Calculations on WTi2V2C5 in No. 160 with PET-MAD-S 1.6 (machine-learned potential) yield an elastic constant C44 of 194.8 GPa.
Calculations on Fe2CoNi in No. 187 with PET-OMat-S (machine-learned potential) yield an elastic constant C44 of 79.69 GPa, a Poisson's ratio (Hill average) of 0.290, a longitudinal speed of sound in a polycrystal of 6.167 km/s, a transverse speed of sound in a polycrystal of 3.353 km/s and an elastic Debye temperature of 513.5 K.
In the lab, Cu (Fm-3m) shows a C44 of 75 GPa (cubic, single crystal, 298 K), a Poisson's ratio of 0.35 (annealed), a longitudinal speed of sound of 4700 m/s (typical value), a transverse speed of sound of 2270 m/s (298 K, rolled) and a Debye temperature of 315 K (3-layer polytype, calorimetric, Debye curve matched to heat capacity at half of 3R). With DFT (PBEsol), we obtain for Cu an elastic constant C44 of 94.42 GPa, a Poisson's ratio (Hill average) of 0.341, a longitudinal speed of sound in a polycrystal of 5.175 km/s, a transverse speed of sound in a polycrystal of 2.543 km/s and an elastic Debye temperature of 378.9 K.
With PET-OMat-S (machine-learned potential), we obtain for In2PSb in No. 115 an elastic constant C44 of 30.43 GPa, a Poisson's ratio (Hill average) of 0.277, a Vickers hardness (empirical estimate) of 3.607 GPa, a longitudinal speed of sound in a polycrystal of 3.907 km/s, a transverse speed of sound in a polycrystal of 2.170 km/s and an elastic Debye temperature of 228.3 K.
Calculations on Al2PAs in No. 156 with PET-OMat-S (machine-learned potential) yield an elastic constant C44 of 38.09 GPa, a Poisson's ratio (Hill average) of 0.256, a Vickers hardness (empirical estimate) of 6.519 GPa, a longitudinal speed of sound in a polycrystal of 6.632 km/s, a transverse speed of sound in a polycrystal of 3.798 km/s and an elastic Debye temperature of 447.2 K.
Calculations on Co3Pt2Ni3 in P4mm with EAM (force field) yield an elastic constant C44 of 93.92 GPa.
Calculations on MgZn2Se3 in No. 156 with MACE-MPA-0 (machine-learned potential) yield an elastic constant C44 of 18.59 GPa.
Calculations on Ga2BP3 in P3m1 with PET-OMAD-S (machine-learned potential) yield an elastic constant C44 of 53.05 GPa, a Poisson's ratio (Hill average) of 0.254, a Vickers hardness (empirical estimate) of 8.681 GPa, a longitudinal speed of sound in a polycrystal of 6.647 km/s, a transverse speed of sound in a polycrystal of 3.819 km/s and an elastic Debye temperature of 490.4 K.
Calculations on Zn4SnSiO8 in No. 82 with MACE-MPA-0 (machine-learned potential) yield an elastic constant C44 of 46.58 GPa, a Poisson's ratio (Hill average) of 0.361, a longitudinal speed of sound in a polycrystal of 5.600 km/s, a transverse speed of sound in a polycrystal of 2.611 km/s and an elastic Debye temperature of 373.3 K.
Calculations on NiGeSTe in No. 160 with PET-OMat-S (machine-learned potential) yield an elastic constant C44 of 38.35 GPa, a Poisson's ratio (Hill average) of 0.313, a longitudinal speed of sound in a polycrystal of 4.093 km/s, a transverse speed of sound in a polycrystal of 2.135 km/s and an elastic Debye temperature of 266.5 K.
Calculations on NbWRh3Co3 in No. 115 with SevenNet-0 (machine-learned potential) yield an elastic constant C44 of 66.25 GPa, a Poisson's ratio (Hill average) of 0.391, a longitudinal speed of sound in a polycrystal of 4.868 km/s, a transverse speed of sound in a polycrystal of 2.060 km/s and an elastic Debye temperature of 291.4 K.
Calculations on Na2MgHg in No. 194 with PET-MAD-S 1.6 (machine-learned potential) yield an elastic constant C44 of 8.66 GPa.
With PET-MAD-S 1.6 (machine-learned potential), we obtain for CsHg4As3 in No. 123 (remark: doubtful: it relaxed to a cell whose proportions differ from the given one's by over 8%) an elastic constant C44 of 8.53 GPa, a Poisson's ratio (Hill average) of 0.325, a longitudinal speed of sound in a polycrystal of 2.095 km/s, a transverse speed of sound in a polycrystal of 1.067 km/s and an elastic Debye temperature of 116.0 K.
With PET-OMAD-S (machine-learned potential), we obtain for Hf2CSi in No. 166 an elastic constant C44 of 81.70 GPa, a Poisson's ratio (Hill average) of 0.287, a longitudinal speed of sound in a polycrystal of 4.899 km/s, a transverse speed of sound in a polycrystal of 2.676 km/s and an elastic Debye temperature of 358.2 K.
Calculations on Zr2HfCN2 in No. 139 with PET-MAD-S 1.6 (machine-learned potential) yield an elastic constant C44 of 122.2 GPa, a Poisson's ratio (Hill average) of 0.210, a longitudinal speed of sound in a polycrystal of 6.745 km/s, a transverse speed of sound in a polycrystal of 4.085 km/s and an elastic Debye temperature of 582.9 K.
With SevenNet-l3i5 (machine-learned potential), we obtain for HfNbNi2 in No. 123 an elastic constant C44 of 28.02 GPa, a Poisson's ratio (Hill average) of 0.423, a longitudinal speed of sound in a polycrystal of 4.480 km/s, a transverse speed of sound in a polycrystal of 1.635 km/s and an elastic Debye temperature of 221.7 K.
Calculations on SnSi2 in P3m1 with DFT (PBEsol) yield an elastic constant C44 of 38.04 GPa, a Poisson's ratio (Hill average) of 0.251, a Vickers hardness (empirical estimate) of 6.180 GPa, a longitudinal speed of sound in a polycrystal of 5.582 km/s, a transverse speed of sound in a polycrystal of 3.220 km/s and an elastic Debye temperature of 366.4 K.
With MACE-MPA-0 (machine-learned potential), we obtain for TiCrCN in No. 123 (remark: not the ground state) an elastic constant C44 of 101.2 GPa, a Poisson's ratio (Hill average) of 0.260, a longitudinal speed of sound in a polycrystal of 7.837 km/s, a transverse speed of sound in a polycrystal of 4.462 km/s and an elastic Debye temperature of 711.5 K.
With rigid-ion Morse (force field), we obtain for BaSrZr2O6 in I-42m an elastic constant C44 of 77.80 GPa, a Poisson's ratio (Hill average) of 0.244, a longitudinal speed of sound in a polycrystal of 7.080 km/s, a transverse speed of sound in a polycrystal of 4.121 km/s and an elastic Debye temperature of 558.0 K.
With PET-MAD-S 1.6 (machine-learned potential), we obtain for Zn2SeTe in No. 156 an elastic constant C44 of 21.85 GPa.
With PET-OMat-S (machine-learned potential), we obtain for HfZr4N5 in R-3m an elastic constant C44 of 159.4 GPa, a Poisson's ratio (Hill average) of 0.269, a longitudinal speed of sound in a polycrystal of 6.983 km/s, a transverse speed of sound in a polycrystal of 3.925 km/s and an elastic Debye temperature of 567.2 K.
In the lab, Te (P3121) shows a C44 of 31.2 GPa (trigonal, single crystal), a Poisson's ratio of 0.33 (hexagonal), a longitudinal speed of sound of 2610 m/s, or 2.61 km/s (hexagonal, 293 K), a transverse speed of sound of 1.41 km/s (polycrystal, 98% dense, ultrasonic pulse-echo) and a Debye temperature of 153 K (low-temperature value). With DFT-LDA, we obtain for trigonal Te in P3121 an elastic constant C44 of 49.20 GPa, a Poisson's ratio (Hill average) of 0.239, a longitudinal speed of sound in a polycrystal of 3.330 km/s, a transverse speed of sound in a polycrystal of 1.949 km/s and an elastic Debye temperature of 202.4 K.
As measured, Pt (Fm-3m) has a C44 of 76.5 GPa (fcc). Calculations on Pt in Fm-3m with DFT (PBE) yield an elastic constant C44 of 61.47 GPa.
With PET-OMAD-S (machine-learned potential), we obtain for Sn2SbCl in No. 187 an elastic constant C44 of 16.53 GPa, a Poisson's ratio (Hill average) of 0.380, a longitudinal speed of sound in a polycrystal of 3.089 km/s, a transverse speed of sound in a polycrystal of 1.357 km/s and an elastic Debye temperature of 147.7 K.
With MACE-MPA-0 (machine-learned potential), we obtain for Bi2InGaO6 in R3 an elastic constant C44 of 38.42 GPa, a Poisson's ratio (Hill average) of 0.355, a longitudinal speed of sound in a polycrystal of 4.783 km/s, a transverse speed of sound in a polycrystal of 2.267 km/s and an elastic Debye temperature of 313.3 K.
Calculations on Ga5PAs3Sb in No. 160 with DFT (PBEsol) yield an elastic constant C44 of 35.87 GPa, a Poisson's ratio (Hill average) of 0.254, a Vickers hardness (empirical estimate) of 5.889 GPa, a longitudinal speed of sound in a polycrystal of 4.780 km/s, a transverse speed of sound in a polycrystal of 2.744 km/s and an elastic Debye temperature of 317.8 K.
Calculations on Zr3Si3N8 in No. 166 with PET-OMat-S+D3(BJ) (machine-learned potential) yield an elastic constant C44 of 52.24 GPa, a Poisson's ratio (Hill average) of 0.368, a longitudinal speed of sound in a polycrystal of 7.701 km/s, a transverse speed of sound in a polycrystal of 3.524 km/s and an elastic Debye temperature of 533.7 K.
Calculations on ZnCdO2 in No. 123 with DFT (PBEsol) yield an elastic constant C44 of 56.90 GPa, a Poisson's ratio (Hill average) of 0.347, a longitudinal speed of sound in a polycrystal of 5.583 km/s, a transverse speed of sound in a polycrystal of 2.701 km/s and an elastic Debye temperature of 399.2 K.
With SevenNet-l3i5 (machine-learned potential), we obtain for LuTi2S4I in No. 123 an elastic constant C44 of 8.72 GPa.
With PET-MAD-S 1.6 (machine-learned potential), we obtain for CdZnS2 in P-4m2 an elastic constant C44 of 32.25 GPa, a Poisson's ratio (Hill average) of 0.347, a longitudinal speed of sound in a polycrystal of 4.647 km/s, a transverse speed of sound in a polycrystal of 2.251 km/s and an elastic Debye temperature of 267.6 K.
As measured, W (Im-3m) has a C44 of 160.8 GPa (295 K, ultrasonic interferometry), a Poisson's ratio of 0.28 (polycrystal, 295 K), a longitudinal speed of sound of 5174 m/s (bcc, 298 K), a transverse speed of sound of 2.88 km/s and a Debye temperature of 400 K (calorimetric, low-temperature limit). With DFT (PBE), we obtain for W an elastic constant C44 of 145.2 GPa, a Poisson's ratio (Hill average) of 0.288, a longitudinal speed of sound in a polycrystal of 5.161 km/s, a transverse speed of sound in a polycrystal of 2.814 km/s and an elastic Debye temperature of 369.9 K.
With MACE-MPA-0 (machine-learned potential), we obtain for Ga3Al2As3Bi2 in R3m an elastic constant C44 of 18.04 GPa.